DFT results

r²SCAN run on BaTiO3 in P63/mmc finished: ΔE_f = -3.28 eV per atom [experimental value: BaTiO3 (P4mm): formation enthalpy = -1660 kJ/mol, or -3.441 eV/atom (298 K, Barin's thermochemical tables)]
PBE+D3(BJ) run on GaInTe2 in P-6m2 finished: cell volume per atom = 32.3 A^3/atom
SevenNet-0+D3(BJ) (machine-learned potential) run on CsCl-type RbCl, under biaxial strain of +1% in the (111) plane finished: cell volume per atom = 30.7 A^3/atom [experimental value: unstrained RbCl (Fm-3m): volume = 35.63 Å³/atom (diffraction)]
r²SCAN run on W3NbS8, free-standing 2D crystal finished: E_vac − E_F = 5.89 eV
PBE0@PBE run on PbZr2SiO8 in I-4m2 finished: calculated min. direct gap = 4.719 eV
GGA-PBEsol run on AlCuAgRh in F-43m finished: crystal density = 8.921 g/cm^3, average nearest-neighbor distance = 2.631 Å, lattice parameter along the a axis = 6.076 Å, average distance from the Rh site to its 8 nearest neighbors = 2.631 Å
PET-MAD-S 1.6 (machine-learned potential) run on NiCoIrSi6 in P3m1, under 4.5 GPa finished: cell volume per atom = 13.3 A^3/atom
GGA-PBEsol run on Sr2LiGe3 in Pnnm, -3% strain applied along the [010] axis finished: DOS within ~0.4 eV of E_F = 0.250 states/eV per atom, energy relative to the unstrained structure = 5.780 meV/atom, uniaxial stress σ (positive in tension) = -2.589 GPa
PET-OMat-S+D3(BJ) (machine-learned potential) run on AuCuSc2O4 in P-6m2, at 9 GPa finished: cell volume per atom = 12.5 A^3/atom
GGA-PBE run on MnO2 in Pnnm, +3% strain applied along the [001] axis finished: DOS within ~0.2 eV of E_F = 0.152 states/eV per atom, maximum local spin moment = 2.444 μ_B [experimental value: unstrained MnO2 (P42/mnm): ordered moment = 2.34 μB (for Mn)]
r²SCAN run on CoPdCuIn in F-43m, on the lattice of CoNiCuIn (remark: doubtful) finished: DOS within ~0.2 eV of E_F = 0.562 states/eV per atom, spin polarisation of the electronic states near the Fermi level = -49.04 %
r²SCAN run on RuTiPb2O6 in I4/m, -0.8% strain applied along the [001] axis finished: net spin moment = 0.20 Bohr magnetons per atom